Pb3ZnHg2Te6 (Cmmm)
functional: DFT-PBEsol
volume: 29.5 Å³ per atom

vanadium monophosphide (VP) (I41md)
functional: PET-OMAD-S (machine-learned potential)
volume: 12.9 Å³ per atom
experiment: VP (P63/mmc): volume 13.62 Å³/atom (diffraction)

Ta4Ir (I4/m)
functional: DFT-PBEsol
volume: 16.8 Å³ per atom

Cu2CdGeTe4 (I-42m), +2.4% equibiaxial strain in (001)
functional: DFT-r2SCAN
volume: 29.2 Å³ per atom